DFT results

Calculations on GdC2 (space group I4/mmm) with PBE0 yield a formation energy of -0.17 eV/atom. Measurements on it find a formation enthalpy of -25 kcal/mol (298 K).
Calculations on ScGdS₃ (space group Pnma) with RPBE yield a calculated least direct gap of 1.23 eV. Experimentally, ScGdS3 (Pnma) has a band gap of 2.1 eV (optical band gap).